First-principles data

* Ca2BaO3 [Immm]: DFT-PBEsol calculated smallest valence-to-conduction band gap at the same k-point 2.293 eV
* lanthanum oxyselenide [I4/mmm], -0.5% biaxial strain in the (001) plane: DD-RSH-CAM calculated smallest valence-to-conduction band gap at the same k-point 3.963 eV
* Hg2Mg3S4Se [R3m]: TPSSh calculated smallest valence-to-conduction band gap at the same k-point 0.950 eV
* MgZnO2 [I41/amd], at 2.5 GPa: DFT (LDA) calculated smallest valence-to-conduction band gap at the same k-point 3.563 eV [experiment: MgZnO2 (alloy, P63mc): band gap 4.5 eV (film)]